Simulation summary

With PBE, we obtain for Ga5PAs4 [R3m] a directionally averaged hole effective mass (harmonic mean) of 0.065 m_0.

Calculations on ordered PbZr$_{0.5}$Ti$_{0.5}$O$_3$ [Fm-3m] (at 7.5 GPa) with PBE0 yield a calculated band gap E$_g$ of 4.54 eV.

Calculations on TiVCo$_2$Si$_2$ [Pmn2$_1$] (+0.75% biaxial strain in the (001) plane) with r2SCAN yield a V/N of 12.4 Å^3/atom.

With SevenNet-l3i5 (machine-learned potential), we obtain for B2 CoFe (+0.8% uniaxial strain along [001]) a V/N of 11.5 Å^3/atom. Experimentally, unstrained CoFe (Pm-3m) has a volume of 11.66 Å³/atom (diffraction).

Calculations on Ge2BiSbTe5 [P1] (P1 order with 33% unlike pairs) with LDA (remark: doubtful: it includes the strain energy of another functional's geometry) yield a relative energy E$_{rel}$ (reference: Cm ordering) of -1.002 meV atom⁻¹.

Calculations on BiSb$_3$S$_2$Te$_4$ [R3m] (-1.2% biaxial strain in the (001) plane) with PET-OMat-S+D3(BJ) (machine-learned potential) yield a V/N of 29.4 Å^3/atom.

Calculations on Au$_2$S [Pn-3m] with PBE (remark: without LO-TO splitting) yield a highest-frequency Γ mode without LO–TO splitting of 383 1/cm.

With PBEsol, we obtain for Pb3ZrTi2O9 [P4mm] (-1% biaxial strain in the (001) plane) a directionally averaged hole effective mass (harmonic mean) of 0.486 m_0, a strain-induced change in total energy of 1.281 meV atom⁻¹ and an average in-plane stress (σ$_{xx}$ + σ$_{yy}$)/2 (tensile > 0) of -1.526 GPa.

With PBEsol, we obtain for K$_2$CaSiO$_4$ [I-42m] an electron band mass of 0.49 m_0.

With PET-OMat-S (machine-learned potential), we obtain for Fe2Co4ZnSi [R-3m] a C44 of 78.02 GPa.

Calculations on Sr$_2$HfSnO$_6$ [I4/m] (-2% uniaxial strain along [110]) with PBE yield a strain-induced change in total energy of 4.354 meV atom⁻¹ and a uniaxial stress σ (positive in tension) of -4.871 GPa.

Calculations on MgAl$_2$ZrO$_6$ [R32] with SCAN yield a directionally averaged hole effective mass (harmonic mean) of 0.889 m_0.

With r2SCAN+rVV10, we obtain for ReSTe [R3m] a density of states N(E) averaged over approximately E$_F$ ± 0.2 eV of 0.799 states/eV per atom and a mean Fermi speed of 2.849 10⁵ m/s.

With r2SCAN, we obtain for MgB$_2$H$_8$ [P4$_2$nm] (+0.5% biaxial strain in the (100) plane) a cell parameter along the c axis of 5.610 Å, a ρ$_{calc}$ of 0.959 g/cm^3, a nearest-neighbor distance averaged over all atoms of 1.289 Å, a shortest center-to-vertex distance in the B coordination polyhedron of 1.206 Å, a longest B bond length in the first coordination shell of 1.221 Å and a strain along the (100) plane normal of -0.471 %. When unstrained MgB2H8 (δ, P42nm) is measured, a = 5.436, c = 6.147 Å and the density is 0.987 g/cm³.

With PBEsol, we obtain for Co$_3$Ni$_3$PdZn [P4mm] (-1% biaxial strain in the (110) plane) a net magnetic moment μ of 0.87 μB/atom.

With PBE, we obtain for Ta$_2$O$_5$ [Cmmm] (-1.5% uniaxial strain along [100]) a longest O bond length in the first coordination shell of 2.245 Å and a ⟨ε$_⊥$⟩ of 0.452 %.